Computed values

Q: What does PET-OMAD-S (machine-learned potential) give for Mg₂Pt₃Sc₂ (space group R3̄m) (biaxially strained by +1.5% in the (0001) plane)?
A: The strain energy is 4.965 meV per atom and the average of the two in-plane principal stresses (tension taken as positive) is 2.861 GPa.

Q: What does DFT (r2SCAN) give for C₄H₇BrINS₂ (space group Cc)?
A: The average volume per atom is 14.8 Å³ per atom.
When it is measured, the volume is 14.56 Å³/atom (293 K, diffraction).

Q: What does EAM (force field) give for PdNi6 (space group C2/m)?
A: The Hill shear modulus is 68.08 GPa, the VRH-averaged elastic modulus E is 179.8 GPa, the Poisson's ratio (Voigt–Reuss–Hill average) is 0.321, the longitudinal wave speed cL in a polycrystal is 5.231 km s⁻¹, the speed of sound (shear waves, polycrystal) is 2.688 km s⁻¹ and the θD from the mean sound velocity is 396.5 K.

Q: What does MACE-MPA-0 (machine-learned potential) give for Sr2CuMnO3Se (space group P4/nmm)?
A: The elastic constant C44 is 12.81 GPa, the Poisson's ratio (Voigt–Reuss–Hill average) is 0.320, the longitudinal wave speed cL in a polycrystal is 4.273 km s⁻¹, the speed of sound (shear waves, polycrystal) is 2.200 km s⁻¹ and the θD from the mean sound velocity is 290.0 K.

Task: estimate the DFT (PBEsol) result for CdGaGeInN₄ (space group I4̄) ([100] axis strained by -3%, remaining dimensions unchanged).
Answer: computed electronic band gap 0.75 eV

Task: estimate the WC result for AlCTi₂ MAX phase (space group P6₃/mmc) (+2% uniaxial deformation along [0001]).
Answer: computed electronic band gap 0.00 eV
When unstrained AlCTi2 (MAX phase, P63/mmc) is measured, the band gap is 0 eV (a metal, no gap).

Task: estimate the MACE-MPA-0 (machine-learned potential) result for IrMn₇ (space group Fm3̄m) ([001] axis strained by +1%, remaining dimensions unchanged).
Answer: strain energy 0.755 meV per atom and uniaxial normal stress (compression negative) 2.055 GPa

Task: estimate the DFT (r2SCAN) result for CrMoSb₄ (space group Cm) (biaxially strained by -1.2% in the (001) plane).
Answer: computed electronic band gap 0.00 eV